Computed values

Within MS2, K2Si4O9 in P63/m is found to have a calculated electronic band gap of 5.30 eV.

In the lab, CsVO3 (Pbcm) shows an optical gap of 3.37 eV (powder, indirect transition, Tauc plot). Within PBEsol with its own U and V, orthorhombic cesium vanadium trioxide (CsVO3) in Pbcm, #57 (r²SCAN-relaxed geometry) is found to have a calculated electronic band gap of 4.31 eV.

Within PBE0, orthorhombic K2AgVS4 in Fddd, #70 is found to have a calculated electronic band gap of 3.10 eV.

In the lab, BaCrO4 (Pnma) shows a band gap of 2.63 eV (powder, UV-visible diffuse reflectance). Within HSE06 with spin-orbit coupling, barite-type barium chromate(VI) (r²SCAN-relaxed geometry) is found to have a calculated electronic band gap of 4.39 eV.

In experiments on OsSi (P213), the band gap is 0.34 eV (cubic FeSi type, 300 K). FeSi-type OsSi in P213 was studied in r2SCANh, where its calculated electronic band gap equals 1.10 eV.

Within r2SCANh, YNiSb in F-43m is found to have a calculated electronic band gap of 0.68 eV.

Measurements on Tl3TaS4 (I-43m) find a band gap of 2.7 eV (optical absorption edge). cubic Tl3TaS4 in I-43m, #217 (lattice parameters and atomic positions from r2SCAN+rVV10) was studied in G₀W₀@r2SCAN, where its calculated electronic band gap equals 3.68 eV.

Experiment gives RbAuI3 (C2/m) a band gap of 1.11 eV (distorted double perovskite, monoclinic, powder absorption spectroscopy). monoclinic RbAuI3 in C2/m, #12 (lattice parameters and atomic positions from r2SCAN+rVV10) was studied in G₀W₀@r2SCAN, where its calculated electronic band gap equals 1.04 eV.